Computed values

- (001) monoclinic O11Ti5Tl2 surface in C2/m, No. 12: r²SCAN+U+rVV10 (remark: perhaps lowered by a distortion) surface energy σ 0.7 J m-2
- LiZr2Ag2Al in P4/mmm: DFT (r2SCAN) ΔHf -0.2 eV atom⁻¹
- hexagonal C4Sn3Ta2Ti4 in P63/mmc, No. 194: DFT (r2SCAN) V/N 14 Å^3/atom
- trigonal Ag10Hg3In3 in P-3m1, No. 164: DFT (r2SCAN) ρ 11.01 g/cm³, signed distance to the hull of all other phases (positive above) 35 meV atom⁻¹, cohesive energy 2.34 eV atom⁻¹, density of states at the Fermi level 0.31 per eV per atom
- GdBi16ScAs6Te18 in P1: hybrid DFT (HSE06) calculated band gap 0.6 eV
- (0001) hexagonal Ga2InNi3 surface in P6/mmm, No. 191, different surface termination, without spin polarization: DFT (r2SCAN) workfunction 4.3 eV
- (11-20) rhombohedral AlAuS4Zn2 surface in R-3m, No. 166: DFT (r2SCAN) ionization energy 6.1 eV
- ScAl3C3 in Pnma, (100) surface: r²SCAN+rVV10 (remark: may be polar) surface energy σ 2.2 J m-2
- monoclinic Bi5Pt2 in C2/c, No. 15: r²SCAN+rVV10 G 22 GPa, Young's modulus (Y) 61 GPa
- monoclinic ordered Ga0.75Al0.25N in Pm, No. 6: G0W0@r²SCAN (with r²SCAN's spin-orbit coupling added) calculated minimum direct band gap (G0W0+SOC) 4.11 eV, calculated Eg,dir − Eg (G0W0+SOC) 0.00 eV
- tetragonal Cu5La6Sb9 in I-4, No. 82, ISPIN = 1: DFT (r2SCAN) ΔHf -0.8 eV atom⁻¹
- Ti4GaGe3Sb3Te in P-4m2, (001) surface, slab: large: RPBE DFT-RPBE adsorption energy E_ads of O 0.30 eV
- rhombohedral ordered MgHf0.5Ti0.5O3 in R3, No. 146: r²SCAN+U K0 172 GPa
- monoclinic Li2Na2O6TeZn in C2/m, No. 12: DFT (r2SCAN) V/N 10 Å^3/atom
- orthorhombic Al2InO6Y in Pmc21, No. 26: DFT (r2SCAN) ε_elec from r2SCAN 3.93
- triclinic CuMo3Te4 in P-1, No. 2: r²SCAN+rVV10 ΔHf -0.2 eV atom⁻¹
- rhombohedral MgO4Sc2 in R3m, No. 160: derived from HSE06, and from the study of self-trapping (r²SCAN, with the carrier's self-interaction removed), with any spin-orbit correction calculated band gap (including any spin-orbit correction) minus the self-trapped hole level depth 3.83 eV
- monoclinic AlCl6Ir in C2/c, No. 15: hybrid DFT (HSE06) calculated minimum vertical gap between the valence and conduction bands 3.72 eV, calculated band gap with SOC 3.60 eV
- Ca3Al2Ge3O12 in Ia-3d, ion: H, by: interstitial, directions: 3: a learned potential (on structures that it relaxed and DFT didn't) 3D migration barrier of interstitial H (machine-learning potential) 0.60 eV
- AgSbO3 in R-3c: hybrid DFT (HSE06) calculated minimum vertical gap between the valence and conduction bands 1.05 eV, calculated band gap with SOC 0.96 eV; vs observed: AgSbO3 (Fd-3m): optical gap 2.3 eV (at room temperature, by spectroscopic ellipsometry, on a polished pressed pellet); AgSbO3 (phase not stated): band gap 2.3 eV
- tetragonal As7BaLa6STh in P4/mmm, No. 123: r²SCAN+rVV10 K0 72 GPa
- (310) orthorhombic Cu2O3 surface in Fdd2, No. 43: r²SCAN+U+rVV10 workfunction 6.7 eV
- orthorhombic Br2Ge3I4 in Fdd2, No. 43: r²SCAN+rVV10 V/N 35 Å^3/atom
- monoclinic Ba2O3 in C2/m, No. 12: r²SCAN+rVV10 G 37 GPa, Young's modulus (Y) 95 GPa